First-principles data

With SevenNet-l3i5 (machine-learned potential), we obtain for PbCrSi [No. 5] a ΔHf of 0.27 eV/atom. Calculations on Ca6N2SbAs [No. 225] (+1.2% biaxial strain in the (110) plane) with PET-OMat-S (machine-learned potential) yield an average volume per atom of 22.9 Å3/atom. Calculations on ZnSe [F-43m] (on the lattice of ZnS) with HSE06@PBE yield a theoretical direct gap Eg,dir of 3.062 eV. Experiment gives unstrained ZnSe (cubic, F-43m) a band gap of 2.6 eV. Calculations on cubic K2SiF6 [Fm-3m] with HSE06@PBE yield a theoretical direct gap Eg,dir of 9.935 eV. In experiments on it, the optical gap is 9.6 eV (powder, 7.3 K, exciton peak in synchrotron VUV luminescence excitation spectrum). With MACE-MPA-0 (machine-learned potential), we obtain for IrNiSi2 [No. 6] a Hill-averaged shear modulus GH of 79.37 GPa, a Young's modulus E in the Hill approximation of 207.3 GPa, a Poisson's ratio (Voigt–Reuss–Hill average) of 0.306, a polycrystalline longitudinal elastic wave velocity vl of 5.461 km/s, a speed of sound (shear waves, polycrystal) of 2.889 km/s and an elastic-constant Debye temperature TD of 404.7 K. With r²SCAN, we obtain for rock-salt InN [Fm-3m] a theoretical band-gap energy of 0.41 eV. In the lab, InN (phase not stated) shows a band gap of 0.7 eV (approximate, revised value). With rSCAN, we obtain for Pb4Zr2Sb2O13 [Imm2] (-2.4% uniaxial strain along [100]) (remark: doubtful) a direction-averaged hole mass mh (harmonic mean) of 0.962 m_0. With BLYP, we obtain for Ti2BiAlO6 [P4/mmm] (remark: doubtful) a near-Fermi-level density of states (DOS, window half-width ≈ 0.2 eV) of 0.080 states/eV per atom. With PBE, we obtain for Ga2AlPAs2 [No. 156] (+2.4% uniaxial strain along [0001]) an average volume per atom of 23.0 Å3/atom. Calculations on clinoenstatite-type MgGeO3 (+3.6% uniaxial strain along [001]) with PBE yield an electron band mass of 0.35 m_0. Calculations on Al3PN2 [No. 36] (-4.5% uniaxial strain along [001], other dimensions held) with PBE yield a mean nearest-neighbour distance of 1.966 angstrom, a shortest bond length from N to its first coordination sphere of 1.884 angstrom and a largest N–ligand distance in the first coordination shell of 1.938 angstrom. With GFN1-xTB (tight binding), we obtain for AlB7As8 [No. 42] (remark: doubtful: it relaxed to a cell whose proportions differ from the given one's by over 8%) a theoretical band-gap energy of 0.19 eV.